Calculated properties

Within DFT-r2SCAN, monoclinic BeGeSe3 in Cc is found to have an average volume per atom of 22.7 Å³/atom. Within DFT-r2SCAN, BaZnGa in P6/mmm is found to have a ρ_calc of 5.25 g/cc, an energy relative to competing phases of 33 meV/atom, a cohesive energy of 2.50 eV atom⁻¹ and a DOS at EF of 0.61 per eV per atom. Within Boltzmann equation in r2SCAN, argutite (germanium dioxide) (temperature: 300) is found to have a lattice thermal conductivity (κxx + κyy + κzz)/3 at 300 K (r2SCAN, BTE) of 46.76 W/(m·K), a lattice thermal conductivity along the least conductive direction at 300 K (r2SCAN) of 39.0 W/(m·K), a κL anisotropy (max/min) at 300 K from the r²SCAN phonon BTE of 1.59, a ⟨Γ/ω⟩ (phonon BTE, r2SCAN, 300 K) of 0.86 % and an off-diagonal share of the lattice thermal conductivity at 300 K from r2SCAN Boltzmann transport of 0.56 %. When GeO2 (P42/mnm) is measured, the thermal conductivity is 52.9 W/(m K) (film, 1100 nm, along c, 300 K, time-domain thermoreflectance). rhombohedral NiMnO2 in R-3m (temperature: 300, grain: 20) was studied in DFT-HSE06, where its fraction of the scattering of heat-carrying phonons arising from four-phonon (4ph) processes in an HSE06 Boltzmann transport calculation at 300 K equals 8.6 % and its phonon mean free path at 50% cumulative lattice thermal conductivity at 300 K (BTE, HSE06) equals 50.5 nm. Within DFT-r2SCAN, a tetragonal KCu4S3(102) slab in P4/mmm is found to have a surface formation energy of 0.28 J/m^2. Within r2SCAN+rVV10, rhombohedral ordered Sn0.5Ge0.5Te in R3m is found to have a formation enthalpy of -0.15 eV atom⁻¹. Within r2SCAN with independent particles and HSE06's gap, hexagonal ScNb3O6 in P6_322 (gap: HSE06, wavelength: 1550, thickness: 500) is found to have a spread in the absorption edge across light polarizations of 0.61 eV, an α at λ = 1550 nm of 0.00 per μm, a photovoltaic efficiency limit for an absorber thickness of 500 nm of 23.7 % and an electronic contribution to the relative permittivity at the independent-particle level of 8.48. Within GW (G0W0@r2SCAN), MgBe2S3 in R3m is found to have a calculated band gap Eg of 4.45 eV. Within DFT-PBEsol, tetragonal ScSiSe in P4/nmm is found to have an average volume per atom of 18.0 Å³/atom. Within DFT-r2SCAN, orthorhombic Sc2GaN3 in Cmc2_1 is found to have a calculated smallest direct band-gap energy Eg,dir of 1.42 eV. orthorhombic Na3CaFe2(PO4)3 in Cmcm was studied in r2SCAN+U, where its frequency of the lowest-lying optical mode equals 15 1/cm. cubic CuMn3Te4 in P-43m was studied in DFT-r2SCAN, where its ρ_calc equals 5.16 g/cc, its energy relative to competing phases equals 55 meV/atom, its cohesive energy equals 3.26 eV atom⁻¹ and its DOS at EF equals 0.30 per eV per atom.